Simulation summary

Formula, Symmetry, Case, expt., Method, Remark, Result
orthorhombic ZrSe₅, Cmcm, -0.8% [001] uniaxial strain, -, PET-OMAD-S+D3(BJ) (machine-learned potential), -, wavenumber of the lowest-lying optical phonon at the Brillouin zone centre (negative if imaginary) 32.07 cm^-1
rhombohedral Pb₄SnSTe₄, R3̄m, -, -, GW (G0W0@r2SCAN), -, calculated Eg 0.61 eV
rhombohedral SnB₂TiS₆, R3̄, -, -, r²SCAN, -, volume 20.1 Å³/atom
rhombohedral GaAl₂BAs₄, R3m, -, -, PET-OMat-S (machine-learned potential), -, bulk modulus 71 GPa
CaIr2Ge2, I4/mmm, -, -, r²SCAN, -, wavenumber of the lowest-lying optical phonon at the Brillouin zone centre (negative if imaginary) 115.9 cm^-1
monoclinic Pt₂SnSiS₂, P2₁, -, -, LAK, doubtful: it includes the strain energy of another functional's geometry, enthalpy of mixing ΔH_mix from the Pca21 end members PtSiS and PtSnS 43.98 meV atom⁻¹
YInO3, Pnma, -, -, optB86b-vdW, -, hole effective mass mh* harmonically averaged over directions 1.197 m₀
orthorhombic Ti₈PbGe₃, Imm2, -, -, vdW-DF3-opt2, doubtful: it includes the strain energy of another functional's geometry, enthalpy of mixing ΔH_mix from the P63/mmc end members Ti₂Ge and Ti₂Pb 22.73 meV atom⁻¹
rhombohedral CsNdS₂, R3̄m, -, -, r²SCAN, -, calculated Eg 1.35 eV
Cs2SnCl4I2, I4/mmm, -, -, PBEsol, -, volume 35.0 Å³/atom
rhombohedral ordered Cd₀.₆Zn₀.₄Te, R3m, +1.5% [112̄0] uniaxial strain, "Cd0.6Zn0.4Te (alloy, F-43m): band gap 1.84 eV (film, 4.5 K, exciton photoluminescence plus binding energy)", vdW-DF-cx, -, calculated Eg 0.55 eV
sphalerite ZnTe, -, "(001) biaxial strain, ε = -1%", -, r2SCAN+D3(BJ)+SOC, -, "E_strain 1.237 meV atom⁻¹; average in-plane normal stress (+ tensile, − compressive) -0.714 GPa"
monoclinic BaCaAg₂Sn₂, C2, -, -, PBEsol, -, mean density of states in a window of roughly ±0.4 eV centred on EF 0.347 states/eV per atom; largest normal-mode wavenumber at the simulation cell's Brillouin-zone center 164.8 cm^-1; enthalpy of mixing ΔH_mix from the Imm2 end members BaAgSn and CaAgSn 14.00 meV atom⁻¹
orthorhombic SrPtGe₃, Fmm2, -, -, r2SCAN+SOC, -, mean density of states in a window of roughly ±0.4 eV centred on EF 0.300 states/eV per atom
tetragonal Sc₂HfNbO, P4/mmm, -, -, CHGNet 0.3.0 (machine-learned potential), without LO-TO splitting, highest optical phonon frequency at Γ 269 cm^-1
Sc2PBi, P63/mmc, +1.5% biaxial strain in the (11-20) plane, -, PET-OMAD-S (machine-learned potential), -, "E_strain 3.375 meV atom⁻¹; average in-plane normal stress (+ tensile, − compressive) 1.655 GPa"
trigonal K₃YNb₂O₈, P3̄m1, -, -, AM05, doubtful: it includes the strain energy of another functional's geometry, formation energy -2.69 eV per atom
tetragonal SrTiPt, P4/nmm, -, -, PBEsol, -, bulk resistivity at room temperature 29.8 μΩ·cm
orthorhombic CGe₂Si₅, Pmm2, -, -, GFN1-xTB (tight binding), without LO-TO splitting, highest optical phonon frequency at Γ 501 cm^-1
Ca2SiSe4, Ama2, -, -, LDA, -, hole effective mass mh* harmonically averaged over directions 1.060 m₀
Ba3Ca3Bi2SbH3, R32, -, -, PBEsol, -, volume 27.9 Å³/atom
BeCdSi2P4, I-4, -, -, M08-SO, -, calculated Eg 3.99 eV
NbPd4, I4/m, -1.5% biaxial strain in the (001) plane, -, PBEsol+DMFT, -, largest lasting magnetic moment of any d shell in the paramagnetic regime 0.178 μB; max. d-shell μ_inst 1.754 μB; quasiparticle mass enhancement factor m*/mb 1.107
tetragonal BaMnGa₂Ge, P4/mmm, "+2.4% biaxial strain in (100), no Poisson relaxation", -, WC, -, "mean density of states in a window of roughly ±0.2 eV centred on EF 0.452 states/eV per atom; E_strain 15.63 meV atom⁻¹; average in-plane normal stress (+ tensile, − compressive) 4.685 GPa"
monoclinic Ag₃InGa₂O₆, C2/m, -, -, r²SCAN, -, formation energy -1.38 eV per atom
trigonal InAl₂N₃, P3̄m1, pressurized to 6 GPa, -, PBEsol, without LO-TO splitting, highest optical phonon frequency at Γ 722 cm^-1
InAl4N2As3, R3m, -, -, PBEsol, without LO-TO splitting, highest optical phonon frequency at Γ 670 cm^-1
Hf3Rh6Zn2Ga, Immm, at 10 GPa, -, PBEsol, -, volume 14.3 Å³/atom
orthorhombic Hf₂ZrMoSi₂, Fmm2, -, -, PET-OMAD-S (machine-learned potential), -, GH 85.08 GPa; polycrystalline Young's modulus (Hill) 213.6 GPa; polycrystalline Poisson's ratio ν (Hill average) 0.255; longitudinal sound velocity vl (polycrystalline) 5.178 km s⁻¹; polycrystalline transverse sound velocity 2.968 km s⁻¹; Debye temperature from elastic constants 380.2 K
monoclinic SnSi₄Ge₂C, Pm, "(001) biaxial strain, ε = -1%", -, PBEsol, -, volume 19.1 Å³/atom
rhombohedral KMg₄As₃, R3̄m, in the unit cell of KMg₄Sb₃, -, mTASK, -, calculated Eg 1.98 eV
tetragonal Ca₂SrHf₂O₇, I4/mmm, -, -, HSE06, -, formation energy -3.29 eV per atom